Computed values

According to HSE06 hybrid DFT, cubic CoZrF6 in Fm-3m, no. 225 has a computed band gap Eg of 0.00 eV. At the DFT (PBEsol) level, Hf2ZrGeSi2N8 in C2, no. 5 (+1% uniaxial strain parallel to [010]) shows a computed band gap Eg of 1.72 eV. According to GFN1-xTB (tight binding), a 2D form of MoSSe (uniaxially strained in-plane by +0.5%, normal to a shortest lattice vector) has a computed band gap Eg of 1.20 eV. According to HSE06@PBE, InGaAl2P4 in Pm, no. 6 has a computed band gap Eg of 2.08 eV. At the GW (G0W0@PBE) level, In3AlN4 in P3m1 shows a computed band gap Eg of 0.70 eV. At the HSE06@PBE level, inverse spinel MgGa2O4 in Imma, no. 74 (-1.6% uniaxial strain parallel to [010]) shows a computed band gap Eg of 4.53 eV. According to DFT (PBE), HfO2 in P42/nmc (-3% biaxial strain in the (001) plane) has a computed band gap Eg of 4.57 eV. When unstrained HfO2 (phase not stated) is measured, the band gap is 5.8 eV (approximate value). At the r2SCAN meta-GGA level, Ge2Ga2Se5 in P-3m1, no. 164 shows a computed band gap Eg of 0.00 eV. According to HSE06@PBE, LiLa4AuO8 in Cmmm, no. 65 has a computed band gap Eg of 3.44 eV. According to DFT (PBEsol), LaYAl2O6 in P3m1, no. 156 has a computed band gap Eg of 2.68 eV. At the vdW-DF-cx level, Al2BN3 in P3m1, no. 156 (at p = 8 GPa) shows a computed band gap Eg of 4.44 eV. According to DFT (PBE), Ba2TiSnO6 in P4/mmm, no. 123 (-3% (110) biaxial strain, out-of-plane dimension fixed) has a computed band gap Eg of 1.90 eV. According to AM05, PdCoOS in R3m (+2.4% uniaxial strain along [0001], other dimensions held) has a computed band gap Eg of 0.00 eV. At the DFT (PBEsol) level, Sr2ZrTiO6 in P4mm, no. 99 shows a computed band gap Eg of 2.54 eV. According to HSE06 hybrid DFT, chalcopyrite CuGaSe2 has a computed band gap Eg of 1.15 eV. Experiment gives it a band gap of 1.6 eV. At the DFT (PBEsol) level, LiMgZnMn3O8 in R3m (-0.75% biaxial strain in the (0001) plane) shows a computed band gap Eg of 0.00 eV. At the DFT-LDA level, PbMn4SeTe4 in R3m, no. 160 shows a computed band gap Eg of 0.00 eV. According to HSE06 hybrid DFT, TiO2 in P3221, no. 154 has a computed band gap Eg of 5.04 eV. Measurements on TiO2 (anatase, I41/amd) find a band gap of 3.2 eV. At the DFT (PBE) level, ScB5N6 in P3m1, no. 156 shows a computed band gap Eg of 0.90 eV. According to DFT (PBE), SnSi3C in C2/m, no. 12 has a computed band gap Eg of 0.00 eV. According to PBE+D3(BJ), chalcopyrite AgGaSe2 in I-42d has a computed band gap Eg of 0.36 eV. In the lab, AgGaSe2 (I-42d) shows a band gap of 1.83 eV. At the LAK level, Pd2Mg3 in P-3m1, no. 164 shows a computed band gap Eg of 0.00 eV. At the r2SCAN meta-GGA level, RbCs3BrICl2 in P4/mmm, no. 123 shows a computed band gap Eg of 4.77 eV. At the HSE06 hybrid DFT level, Ta3SbO10 in P4mm, no. 99 shows a computed band gap Eg of 3.03 eV. At the GW (G0W0@LDA) level, LiNbO3 in P4mm shows a computed band gap Eg of 3.70 eV. When LiNbO3 (trigonal, R3c) is measured, the band gap is 4.0 eV. According to HSEsol, LiBiTiSnO6 in R3, no. 146 (+2.25% [11-20] uniaxial strain, lateral dimensions fixed) has a computed band gap Eg of 3.43 eV. According to HSE06@PBE, Zn2SSe in P3m1 (+2.25% biaxial strain in the (0001) plane) has a computed band gap Eg of 2.50 eV. At the HSE06 hybrid DFT level, Al2CS in P3m1 (-2.4% biaxial strain in the (11-20) plane, other dimensions held) shows a computed band gap Eg of 2.38 eV. According to r2SCAN meta-GGA, FeCl2 in R-3m, no. 166 has a computed band gap Eg of 0.00 eV. At the SCAN level, Fe2CoNiB2 in Fmm2, no. 42 (under biaxial strain of +2.25% in the (001) plane) shows a computed band gap Eg of 0.00 eV. At the HSE06@PBE level, CsAu3Se2 in P-3m1, no. 164 (under biaxial strain of -0.75% in the (10-10) plane) shows a computed band gap Eg of 2.03 eV. At the DFT (PBEsol) level, tsumgallite (HGaO2) (+1.5% [010] uniaxial strain, lateral dimensions fixed) shows a computed band gap Eg of 3.41 eV. When HGaO2 (Pnma) is measured, the band gap is 4.9 eV (nanostructure, UV-vis absorption).